* hexagonal intermetallic LaPt3Be2 in No. 191: r²SCAN density 13.14 g/cc, cohesive energy of the solid 5.78 eV per atom, DOS at E_F 0.30 per eV per atom
* Cs2SnF6 in P-3m1: r²SCAN+rVV10 mean atomic volume 19 Å^3/atom
* tetragonal potassium palladium fluoride (K2PdF4) in No. 123: evGW0 from r²SCAN E_g^dir (evGW₀) 5.97 eV
* tetragonal yttrium platinum silicide (YPt2Si2) in No. 129: GGA-PBE theoretical electronic band gap 0.0 eV; vs experimental value: band gap = 0 eV (a metal, no gap)
* monoclinic ZrHfBr4F2 in No. 10: HSE theoretical electronic band gap 1.2 eV
* triclinic PH3Cl3I in No. 1: r²SCAN+D4 formation energy per atom -0.4 eV per atom
* monoclinic lanthanum cobalt vanadium oxide (La2CoVO6) in No. 14: GGA-PBE maximum local moment m_max 2.25 μ_B, magnetization 0.19 T, absolute value of the spin polarization at E_F 100 %, energy advantage of parallel spin alignment over the best alternative arrangement 19 meV per magnetic atom
* Cs4TeCl2 in P4/mmm: HSE theoretical electronic band gap 2.6 eV
* rhombohedral intermetallic Ta5W2Re2Sn in No. 166: r²SCAN density 17.21 g/cc, cohesive energy of the solid 7.61 eV per atom, DOS at E_F 0.33 per eV per atom
* tetragonal lanthanum niobium silicide (LaNbSi) in No. 129: r²SCAN theoretical electronic band gap 0.0 eV
* orthorhombic Y2GeCl2 in No. 59: HSEsol formation energy per atom -1.8 eV per atom
* hexagonal barium gallium germanide (BaGaGe) in No. 187: r²SCAN+rVV10 mean atomic volume 27 Å^3/atom
* tetragonal rubidium copper arsenide (RbCu2As) in No. 141: HSE magnetic moment per atom 0.0 Bohr magnetons per atom
* Eu2HBO5 in P1: r²SCAN density 6.22 g/cc, E_compound − E_competing phases 95 meV atom⁻¹, cohesive energy of the solid 5.66 eV per atom
* tetragonal barium manganese niobium oxide (Ba2MnNbO6) in No. 139: r²SCAN+U formation energy per atom -3.0 eV per atom
* monoclinic NiMnO5As in No. 15: r²SCAN+U current spin polarization along the optimal direction 0.0 %, maximal altermagnetic spin-splitting energy 0.00 eV, mean altermagnetic spin-splitting energy ⟨ΔE⟩ 0.000 eV, stabilization energy of the best altermagnetic state over the best non-altermagnetic state -15.6 meV per magnetic atom
* triclinic calcium samarium technetium oxide (Ca3Sm2Tc3O12) in No. 2: HSE (remark: 4f moments left out) maximum local moment m_max 1.72 μ_B, magnetization 0.14 T, energy advantage of parallel spin alignment over the best alternative arrangement -68 meV per magnetic atom
* tetragonal vanadium carbide (V5C4) in No. 87: GGA-PBEsol mean atomic volume 10 Å^3/atom
* tetragonal Co2AsO4F in No. 141: r²SCAN density 4.69 g/cc, E_compound − E_competing phases 7 meV atom⁻¹, cohesive energy of the solid 4.56 eV per atom
* cubic intermetallic NiBe5 in No. 216: r²SCAN mean atomic volume 8 Å^3/atom
* LiSnN in P63mc, start: r²SCAN: G0W0@r²SCAN smallest direct energy gap from single-shot GW with r²SCAN orbitals and eigenvalues 2.58 eV, difference between the direct and fundamental band gaps (G0W0 from r2SCAN) 0.84 eV
* cubic scandium osmium silicide (Sc4Os7Si6) in No. 229: r²SCAN maximum local moment m_max 0.13 μ_B, magnetization 0.04 T, absolute value of the spin polarization at E_F 14 %
* Ba3WO6 in R-3c: r²SCAN theoretical electronic band gap 3.5 eV
* orthorhombic sodium silver sulfide (Na3AgS2) in No. 72: HSE theoretical minimum direct band gap 3.58 eV
* orthorhombic cesium palladium selenide (Cs2Pd3Se4) in No. 69: GGA-PBE theoretical minimum direct band gap 1.18 eV
* tetragonal lithium zirconium germanide (LiZrGe) in No. 129: r²SCAN magnetic moment per atom 0.0 Bohr magnetons per atom
* monoclinic CoSO4·H2O in No. 15: r²SCAN+U+rVV10 theoretical electronic band gap 3.7 eV
* trigonal Zr3N2Se2I2 in No. 164: HSE theoretical minimum direct band gap 1.65 eV
* tetragonal intermetallic Co3Ni2Be5 in No. 123: r²SCAN modulus of rigidity 128.9 GPa, modulus of elasticity in tension 320 GPa
* trigonal lithium tin nitride (Li2SnN2) in No. 164: HSE theoretical electronic band gap 3.3 eV
* ZnFe4S5 in P4/n: r²SCAN mean atomic volume 20 Å^3/atom
* tetragonal calcium manganese arsenide (CaMnAs) in No. 129: r²SCAN density 4.51 g/cc, cohesive energy of the solid 3.55 eV per atom, DOS at E_F 0.26 per eV per atom